compound & symmetry & system & experiment & functional & remark & result \\
\hline
argutite (germanium oxide) & - & - & static permittivity 14.5 (single crystal, in the basal plane, infrared reflectance) & B3LYP & - & static dielectric constant κ 14 \\
Al$_{6}$WO$_{12}$ & No. 1 & (111) surface & - & r²SCAN & may be polar & surface energy γ 1.7 J m-2 \\
Sr$_{3}$SnI$_{2}$ & No. 15 & - & - & r2SCAN+rVV10 & - & maximum directional lattice thermal conductivity at room temperature from the Boltzmann transport equation with r2SCAN 1.10 W/(m·K) \\
Li$_{2}$Ba$_{3}$Te$_{2}$F$_{4}$ & No. 139 & - & - & HSEsol & - & ΔE$_{f}$ -2.9 eV/atom \\
LaTiO2N & Ima2 & (112) surface & - & r²SCAN & may be polar & surface energy γ 1.5 J m-2 \\
ordered Mg$_{0.75}$Hg$_{0.25}$Se & No. 215 & (110) surface & - & r2SCAN+rVV10 & - & surface energy γ 0.6 J m-2 \\
wolframite-type ScTaO4 & P2/c & - & - & r²SCAN & - & volume 12 Å³ per atom \\
VWReS$_{6}$ & No. 176 & - & - & r2SCAN+rVV10 & - & net magnetic moment μ 0.0 μB/atom \\
MgHgSn$_{2}$P$_{4}$ & No. 82 & (103) surface & - & r2SCAN+rVV10 & may be polar & surface energy γ 0.8 J m-2 \\
V$_{2}$Mn$_{3}$Ge$_{3}$ & No. 193 & - & - & r²SCAN & - & ΔE$_{f}$ -0.3 eV/atom \\
Mg$_{2}$ZnGa & No. 140 & - & - & r²SCAN & - & bandwidth of hyperbolic dispersion 0.00 eV; C* value in CIELAB colour space 2; CIELAB L* 93; a* (+ red, − green) 0.00; CIELAB yellow-blue coordinate b* 2; smallest eigenvalue of the plasma frequency tensor 5.60 eV \\
Ti2NbC2N & Immm & spin-orbit: if heavy & - & anisotropic Eliashberg theory in r2SCAN & - & superconducting transition temperature from anisotropic Eliashberg theory in r2SCAN, including any correction for spin-orbit coupling 3.3 K \\
In$_{6}$TeO$_{12}$ & No. 148 & - & - & r²SCAN & - & calculated VBM–CBM gap 1.9 eV \\
Cu$_{3}$TaTe$_{4}$ (copper tantalum telluride) & No. 215 & carriers: holes & - & a model fitted to full electron-phonon transport (PBEsol, on bands fitted to HSE06's, with spin-orbit coupling) & - & optimised power factor S²σ for hole doping (directional mean, model calibrated on full matrix elements) 46 μW/(cm K²) \\
Zr$_{4}$Mo$_{3}$Re$_{3}$Tc$_{2}$ & No. 187 & spin-orbit: if heavy & - & Ziman's formula (on r2SCAN's electron-phonon coupling, with PBEsol's spin-orbit correction) & - & d ln ρ$_{e}$-ph/dT at room temperature (r2SCAN, SOC-corrected where applicable) 0.361 % per K \\
CdBe$_{2}$Te$_{3}$ & No. 36 & (110) surface & - & r2SCAN+rVV10 & - & surface energy γ 0.4 J m-2 \\
LiMg$_{4}$Cu$_{4}$Ge$_{4}$ & No. 215 & - & - & GGA-PBEsol & - & mass per unit volume 5.20 g/cm3; decomposition energy ΔE$_{d}$ (compound minus competing phases) 47 meV/atom; density of states at the Fermi energy 0.29 per eV per atom \\
BaTb$_{2}$PdO$_{5}$ & No. 62 & - & - & r²SCAN & - & G-modulus 59 GPa; modulus of elasticity 152 GPa \\
NF3 & R3m & (10-14) surface & - & r2SCAN+rVV10 & - & surface energy γ 0.1 J m-2 \\
Mg$_{2}$Ti$_{3}$AlB$_{12}$ & No. 191 & - & - & r²SCAN & - & G-modulus 173 GPa; modulus of elasticity 405 GPa \\
Ge$_{4}$SiO$_{4}$Te$_{2}$Se$_{4}$ & No. 82 & - & - & Meep, on r2SCAN with the gap of HSE06 & - & wire-grid polarizer extinction ratio at 193 nm 36.8 dB; wire-grid transmittance T at λ = 193 nm 26 % \\
W5O12F2 & Cmmm & - & - & r²SCAN & - & largest atomic magnetic moment 0.33 Bohr magnetons; volume magnetization μ$_{0M}$ 0.00 T; abs(P(E$_{F}$)) 0.00 %; energy change from FM to the most stable non-FM ordering -65 meV per magnetic atom \\
LaTcO$_{5}$ & No. 129 & - & - & an independent-particle absorption spectrum (r2SCAN, shifted to HSE06's gap) & - & calculated absorption onset offset E$_{onset}$ − E$_{g}$ 0.12 eV; optical birefringence at 589 nm 0.168; optical constant n at 589 nm 2.20 \\
PtTe8 & Fmmm & (137) surface & - & r2SCAN+rVV10 & - & surface energy γ 0.4 J m-2 \\
AgAlSi$_{2}$As$_{4}$ & No. 82 & - & - & r2SCANh & - & volume 22 Å³ per atom \\
Sn$_{3}$TaSe$_{2}$ & No. 194 & - & - & rev-vdW-DF2 & - & net magnetic moment μ 0.0 μB/atom \\
(Te$_{2}$S$_{2}$)(SO$_{3}$F)$_{2}$ & No. 2 & - & - & G₀W₀@r2SCAN, before the exciton & - & calculated E$_{g}$ (G0W0, no excitonic correction) 3.15 eV \\
TiFe$_{3}$Co$_{8}$Si$_{4}$ & No. 221 & - & - & r²SCAN & - & ΔE$_{f}$ -0.5 eV/atom \\
K2SnSi3O9·H2O & P21/c & - & - & r²SCAN & - & ΔE$_{f}$ -2.4 eV/atom \\
(BF3)(CF4)2(ClO2F) & P1 & gap: G0W0 & - & G₀W₀@r2SCAN & - & calculated minimum direct G0W0 band gap without excitonic effects 9.59 eV \\
YMgGa & No. 194 & - & - & r²SCAN & - & bulk modulus K 61 GPa \\
RbPrCdS$_{3}$ & No. 186 & carriers: electrons & - & full matrix elements in PBEsol, on HSE06's bands & - & electron mobility μ$_{e}$ (full matrix elements) 99 cm²/Vs \\